Computed values

According to DFT-PBE, monoclinic CuCo2AlO4 [C2/m, no. 12] (at 12 GPa) has a volume per atom of 9.7 Å³ per atom. According to PET-MAD-S 1.6 (machine-learned potential), hexagonal NbP [P-6m2, no. 187] (+0.75% biaxial strain in the (0001) plane) has a volume per atom of 16.1 Å³ per atom. According to DFT (r2SCAN), YScPb [I4/mmm] has a volume per atom of 27.2 Å³ per atom. According to MACE-MPA-0 (machine-learned potential), cubic NaSbF6 [Fm-3m, no. 225] has a volume per atom of 20.1 Å³ per atom. When it is measured, the volume is 17.13 Å³/atom (diffraction). At the DFT-PBEsol level, orthorhombic ordered Zr0.5Ti0.5Si [Pmc2_1, no. 26] (+1.2% biaxial strain in the (001) plane) shows a volume per atom of 16.2 Å³ per atom. According to DFT (LDA), L12 ScGa3 has a volume per atom of 16.1 Å³ per atom. As measured, it has a volume of 17.17 Å³/atom (diffraction). According to DFT-PBE, CaCu5-type LaCo5 [P6/mmm, no. 191] (+0.75% biaxial strain in the (0001) plane) has a volume per atom of 14.6 Å³ per atom. In the lab, unstrained LaCo5 (P6/mmm) shows a volume of 14.96 Å³/atom (diffraction). According to r²SCAN+rVV10, zinc-blende HgSe has a volume per atom of 29.2 Å³ per atom. In the lab, it shows a volume of 28.15 Å³/atom (diffraction). According to MACE-MPA-0 (machine-learned potential), Nb2AsP [Pc] has a volume per atom of 16.5 Å³ per atom. According to MACE-MPA-0 (machine-learned potential), trigonal ordered In0.5Al0.5N [P3m1, no. 156] (-3% uniaxial strain along [0001]) has a volume per atom of 13.1 Å³ per atom. According to DFT (r2SCAN), GeSiCSn [P3m1] (+2.4% biaxial strain in the (0001) plane) has a volume per atom of 19.3 Å³ per atom. According to DFT (LDA), tetragonal CSi3 [P-4m2, no. 115] has a volume per atom of 14.2 Å³ per atom. At the PBE+D3(BJ) level, monoclinic ZrSnSe4 [P2/m, no. 10] (-1.5% biaxial strain in the (100) plane) shows a volume per atom of 24.8 Å³ per atom. At the PBE+D3(BJ) level, trigonal MoSSe [P-3m1, no. 164] (-3% biaxial strain in the (0001) plane) shows a volume per atom of 17.6 Å³ per atom. At the MACE-MPA-0 (machine-learned potential) level, tetragonal Pt6AgIn [P4/mmm, no. 123] (-1% biaxial strain in the (110) plane) shows a volume per atom of 16.1 Å³ per atom. According to DFT-PBEsol, rhombohedral ZnSiN2 [R3m, no. 160] has a volume per atom of 10.5 Å³ per atom. At the DFT (r2SCAN) level, tetragonal Y3In2BN6 [P4mm, no. 99] shows a volume per atom of 13.3 Å³ per atom. At the DFT (LDA) level, monoclinic AgGaSeTe [Cm, no. 8] shows a volume per atom of 21.9 Å³ per atom. At the CHGNet 0.3.0+D3(BJ) (machine-learned potential) level, rhombohedral BaTiO3 [R3m] (-1.6% uniaxial strain along [0001]) shows a volume per atom of 13.0 Å³ per atom. As measured, unstrained BaTiO3 (R3m) has a volume of 12.83 Å³/atom (diffraction). According to PET-MAD-S 1.6 (machine-learned potential), cubic Mg3WS6 [Fm-3m, no. 225] has a volume per atom of 21.4 Å³ per atom. According to DFT-PBEsol, monoclinic Cd2Zn2Se3Te [Pm, no. 6] has a volume per atom of 26.5 Å³ per atom. According to EAM (force field), orthorhombic MgAl2 [Cmmm, no. 65] has a volume per atom of 18.2 Å³ per atom. According to r²SCAN+D3(BJ), monoclinic Zr2TiSSe5 [Cm, no. 8] (+1% uniaxial strain along [010]) has a volume per atom of 24.0 Å³ per atom. According to PET-MAD-S 1.6 (machine-learned potential), rhombohedral AgCu2Sn [R-3m, no. 166] (at 1.5 GPa) has a volume per atom of 15.6 Å³ per atom. According to CHGNet 0.3.0 (machine-learned potential), orthorhombic Pt3Pd [Cmmm, no. 65] (+1% uniaxial strain along [100]) has a volume per atom of 15.6 Å³ per atom. According to rev-vdW-DF2, tetragonal Fe2PCl [P4mm, no. 99] (-1% uniaxial strain along [110]) has a volume per atom of 16.6 Å³ per atom. At the DFT-PBE level, rhombohedral ordered Hf0.4Ti0.6N [R-3m, no. 166] shows a volume per atom of 10.5 Å³ per atom. According to DFT-PBE, hexagonal LaAgNi [P-6m2, no. 187] has a volume per atom of 22.5 Å³ per atom. At the LAK level, tetragonal ordered Sn0.5Ge0.25Si0.25 [P-4m2, no. 115] shows a volume per atom of 29.4 Å³ per atom. At the WC level, hexagonal LaPt3Ga2 [P6/mmm, no. 191] (+3% biaxial strain in the (0001) plane) shows a volume per atom of 18.8 Å³ per atom. At the DFT-PBEsol level, tetragonal Sr2ZrSnO6 [P4/m, no. 83] (+1% biaxial strain in the (110) plane) shows a volume per atom of 13.7 Å³ per atom. According to DFT-PBEsol, HP3-SiS2 has a volume per atom of 21.7 Å³ per atom. As measured, it has a volume of 21.34 Å³/atom (diffraction).